Simulation summary

LiPt2Cu [#187] by r²SCAN → mean atomic volume 13.7 Å^3/atom
Sr3SnSeS3 [#31] by HSE → mean atomic volume 27.6 Å^3/atom
Ba2PdSiC6 [P-6m2] by r²SCAN → mean atomic volume 16.2 Å^3/atom
Sb3AsO6 [#2] by r2SCAN+rVV10 → mean atomic volume 16.2 Å^3/atom
SrNb2WSe6 [#174] by r2SCAN+rVV10 → mean atomic volume 24.0 Å^3/atom
A15 Nb3Al [#223] by r²SCAN → mean atomic volume 17.4 Å^3/atom
Ca3Hg4Po [#160] by r²SCAN → mean atomic volume 28.4 Å^3/atom
Li2InBi [#225] by r2SCAN+rVV10 → mean atomic volume 21.7 Å^3/atom
KSnCl3 [#19] by r2SCAN+rVV10 → mean atomic volume 28.4 Å^3/atom
LiSn [#74] by r²SCAN → mean atomic volume 20.7 Å^3/atom; vs measured: LiSn (P2/m): volume = 20.53 Å³/atom (diffraction)
Zr2ReRh [#225] by r²SCAN → mean atomic volume 17.7 Å^3/atom
La2SiI [P63/mmc] by r²SCAN → mean atomic volume 33.7 Å^3/atom
Sr2Pb3In6Te5 [P4/mmm] by r2SCAN+rVV10 → mean atomic volume 32.3 Å^3/atom
MgRhH2 [#123] by r²SCAN → mean atomic volume 9.2 Å^3/atom
Na2BaO [#129] by r2SCAN+rVV10 → mean atomic volume 28.6 Å^3/atom
LaCuBi2 [#139] by r2SCAN+rVV10 → mean atomic volume 26.4 Å^3/atom
Li3NH(NH2) [Pm] by r2SCAN+rVV10 → mean atomic volume 8.0 Å^3/atom
KNbOBr4 [#5] by optB86b-vdW → mean atomic volume 27.1 Å^3/atom
TlFe3Te3 [#176], non-spin-polarized by r2SCAN+rVV10 → mean atomic volume 21.7 Å^3/atom; vs measured: TlFe3Te3 (P63/m): volume = 22.84 Å³/atom (diffraction)
Bi2CdTe4 [#166] by optB86b-vdW → mean atomic volume 32.7 Å^3/atom
AgCuWSe4 [#23] by r2SCAN+D4 → mean atomic volume 25.4 Å^3/atom
Sc2OCl2 [#164] by r2SCAN+rVV10 → mean atomic volume 17.0 Å^3/atom
CaHgSn [P63mc] by r²SCAN → mean atomic volume 26.3 Å^3/atom
UTeO6 [R-3] by r²SCAN → mean atomic volume 14.5 Å^3/atom